{"formula": "w-BN", "sg": "P6_3mc", "case": "external pressure of 16 GPa", "xc": "PET-OMAD-S (machine-learned potential)", "C44 [GPa]": 321.5, "Voigt-Reuss-Hill Poisson ratio ν_VRH": 0.164, "longitudinal sound velocity v_l (polycrystalline) [km/s]": 16.01, "isotropic aggregate V_S [km/s]": 10.15, "Debye temperature from elastic wave velocities [K]": 1866, "measured": "BN (cubic, F-43m): Poisson's ratio 0.121 (298 K, isotropic aggregate average from single-crystal elastic constants); BN (wurtzite, P63mc) at ambient pressure: longitudinal speed of sound 16000 m/s, or 16 km/s (orientational average, inelastic X-ray scattering), transverse speed of sound 11450 m/s (orientational average, inelastic X-ray scattering), Debye temperature 1400 K (300 K)"}
{"formula": "cubic In3 La1", "sg": "Pm-3m", "xc": "PBEsol", "electron-phonon coupling constant λ": 0.475, "electronic mean free path at T = 300 K [nm]": 8.358, "measured": "electron–phonon coupling constant 0.44 (by McMillan's formula, from Tc and heat capacity)"}
{"formula": "rhombohedral K1 La1 S2", "sg": "R-3m", "xc": "PBEsol", "Debye temperature from elastic wave velocities [K]": 281.4}
{"formula": "NbTi3N4", "sg": "Cmmm", "xc": "MACE-MPA-0 (machine-learned potential)", "average volume per atom [Å^3/atom]": 9.9}
{"formula": "Hf2ZrCN2", "sg": "P-3m1", "xc": "r2SCAN", "incompressibility [GPa]": 264}
{"formula": "Pt2GeSi", "sg": "P4mm", "xc": "r2SCAN", "DOS near E_F (about ±0.2 eV) [states/eV per atom]": 0.144, "intraband plasma frequency ω_p (isotropic average) [eV]": 4.703, "intraband plasma energy for polarisation parallel to the basal plane [eV]": 4.705, "ω_p ∥ c [eV]": 4.699, "mean ρ_0 × λ over crystal directions [10⁻¹⁶ Ω m²]": 22.47, "basal-plane ρλ [10⁻¹⁶ Ω m²]": 22.92}
{"formula": "NbIn", "sg": "Pm-3m", "xc": "PBEsol", "average volume per atom [Å^3/atom]": 18.9}
{"formula": "hexagonal C1 Si1", "sg": "P-6m2", "xc": "TPSS", "DOS near E_F (about ±0.2 eV) [states/eV per atom]": 0.278, "average Fermi velocity [10⁵ m/s]": 10.85}
{"formula": "cubic Si7 Sn1", "sg": "P-43m", "xc": "HSEsol", "calculated band-gap energy [eV]": 0.67}
{"formula": "hexagonal Li3Sb", "xc": "PBEsol", "remark": "without LO-TO splitting", "highest Γ-point phonon frequency [1/cm]": 428}
{"formula": "Mo3NbN4", "sg": "P4/mmm", "xc": "r2SCAN", "average volume per atom [Å^3/atom]": 10.3}
{"formula": "trigonal As2 S1 Zr2", "sg": "P-3m1", "xc": "HSE03", "calculated band-gap energy [eV]": 0.83}
{"formula": "Ge", "case": "external pressure of 1 GPa", "xc": "PBEsol on HSE06 bands + SOC", "electron mobility (directional average, 300 K) [cm² V⁻¹ s⁻¹]": 3258, "Tr(μ_h)/3 at T = 300 K [cm² V⁻¹ s⁻¹]": 1900, "measured": "Ge (Fd-3m) at ambient pressure: electron mobility 3800 cm²/(V s) (298 K, approximate); Ge (cubic, Fd-3m) at ambient pressure: hole mobility 1900 cm²/(V s) (300 K)"}
{"formula": "rhombohedral Ag1 In1 Se2", "sg": "R-3m", "xc": "PBEsol", "incompressibility [GPa]": 75, "measured": "Ag1 In1 Se2 (chalcopyrite, I-42d): bulk modulus 42 GPa"}
{"formula": "rock-salt LaP", "sg": "Fm-3m", "xc": "rev-vdW-DF2", "average volume per atom [Å^3/atom]": 27.6, "measured": "volume 27.34 Å³/atom (diffraction)"}
{"formula": "hexagonal Al2 Re1", "sg": "P6_3/mmc", "xc": "LDA", "DOS near E_F (about ±0.2 eV) [states/eV per atom]": 0.329}